First-principles data

We ran DFT (r2SCAN) on monoclinic CsScTe2 (C2/c) and found that its average electron effective mass is 1.71 m_e.
We ran DFT (r2SCAN) on trigonal HfZr3Sn2N2 (P3m1) and found that its cell parameter a is 3.292 Å, its unit-cell edge length c is 14.60 Å, its ρ is 8.696 g/cm^3 and its average nearest-neighbor distance is 2.465 Å.
We ran HISS+SOC on AlNbO4 (P2/c) and found that its calculated min. direct gap is 5.680 eV.
We ran r²SCAN+D4 on trigonal AgC2N3 (P3_121) (remark: without LO-TO splitting) and found that its highest optical phonon frequency at Γ is 2407 1/cm.
When tetragonal LaRhGa3 (I4mm) (lattice fixed to that of LaRhSi3) is calculated with DFT (r2SCAN), the DOS near EF (about ±0.2 eV) is 0.520 states/eV per atom.
When orthorhombic Sr2IrRhN2 (Pmmm) is calculated with r²SCAN+rVV10, the volume per atom is 18.4 Å3/atom.
We ran PET-OMat-S (machine-learned potential) on RbMgAsBr3Cl3 (P1) and found that its E_form is -1.40 eV per atom.
We ran DFT (r2SCAN) on rhombohedral RuPt (R-3m) and found that its softest optical mode frequency at q = 0 (negative if unstable) is 58.15 1/cm.
We ran SOGGA11 on KLiGeF6 (P312) (remark: doubtful: it includes the strain energy of another functional's geometry) and found that its E_form is -2.56 eV per atom.
We ran vdW-DF2 on trigonal ordered WS1.5Te0.5 (P3m1) (uniaxial strain ε = -2% along [11-20]) and found that its volume per atom is 22.1 Å3/atom.
We ran hybrid DFT (HSE06) on CsRbHOCl (P1) and found that its volume per atom is 28.7 Å3/atom.
We ran rVV10 on rock-salt LaO (Fm-3m) (-3% biaxial strain in the (001) plane) and found that its volume per atom is 16.8 Å3/atom.
We ran DFT-LDA on Zr2VCrGe2 (Immm) and found that its magnetic moment is 0.00 Bohr magnetons per atom.
When trigonal Pb3SeTe2 (P-3m1) is calculated with DFT (r2SCAN), the calculated min. direct gap is 0.958 eV.
We ran DFT (r2SCAN) on HfCu3Se4 (P-43m) and found that its volume per atom is 23.1 Å3/atom.
When cubic BaSrAuBi (F-43m) is calculated with PET-MAD-S 1.6 (machine-learned potential), the volume per atom is 34.2 Å3/atom.
When orthorhombic Mo3Rh5 (Amm2) is calculated with r²SCAN+SOC, the calculated Eg is 0.00 eV.
When tetragonal BaZnGa2Mg (I-4m2) (lattice fixed to that of BaZnGa2Al) is calculated with BEEF-vdW, the DOS near EF (about ±0.2 eV) is 0.451 states/eV per atom.
When rhombohedral CsLaS2 (R-3m) is calculated with r²SCAN50, the calculated min. direct gap is 5.976 eV.
We ran DFT (PBEsol) on rhombohedral ordered ZnS0.4Se0.6 (R3m) and found that its E_form is -0.72 eV per atom.
When RuIrNi2Al4 (Pmm2) is calculated with MS-B86bl, the volume per atom is 12.7 Å3/atom.
When In3Al2N5 (I-4m2) is calculated with PET-OMat-S (machine-learned potential) (remark: without LO-TO splitting), the highest optical phonon frequency at Γ is 665 1/cm.
We ran DFT (PBEsol) on tetragonal HfNb2Au (P4/mmm) and found that its softest optical mode frequency at q = 0 (negative if unstable) is 68.68 1/cm.
When cubic Cs2MgPbCl6 (Fm-3m) is calculated with PBEsol+D3(BJ) (remark: doubtful: it includes the strain energy of another functional's geometry), the E_form is -2.03 eV per atom.
We ran PET-OMAD-S (machine-learned potential) on LaCu2Zn2 (I4/mmm) (+1% biaxial strain in the (110) plane) and found that its softest optical mode frequency at q = 0 (negative if unstable) is 87.50 1/cm.
When tetragonal Ca2RhAuN (P4/mmm) is calculated with PET-OMat-S (machine-learned potential), the volume per atom is 19.4 Å3/atom.
When rhombohedral Mg5S2Se2Te (R3m) is calculated with AM05, the volume per atom is 26.2 Å3/atom.
We ran hybrid DFT (HSE06) on monoclinic LiAg2Ga3O6 (C2/m) and found that its polycrystalline shear wave velocity is 2.636 km s⁻¹ and its ΘD (elastic) is 389.7 K.
When VSiO2 (R-3m) is calculated with DFT (PBEsol), the softest optical mode frequency at q = 0 (negative if unstable) is 200.8 1/cm.
When NaTlCaS2 (C2/m) is calculated with DFT (PBEsol), the hole effective mass (harmonic mean over directions) is 0.766 m_e, the Hill-averaged shear modulus GH is 8.46 GPa, the Young's modulus (Voigt–Reuss–Hill average) is 23.65 GPa, the Hill-averaged Poisson ratio is 0.398 and the vL (polycrystal) is 3.369 km s⁻¹.
In the lab, Ga3AlN4 (alloy, P63mc) shows a band gap of 3.95 eV (film, 106 nm, 300 K, spectroscopic ellipsometry). When Ga3AlN4 (R3m) (+0.8% uniaxial strain along [11-20]) is calculated with r²SCAN+rVV10, the calculated min. direct gap is 2.567 eV.
We ran HSE06+D3(BJ) on rhombohedral MgTl2Se4 (R-3m) and found that its calculated min. direct gap is 0.716 eV.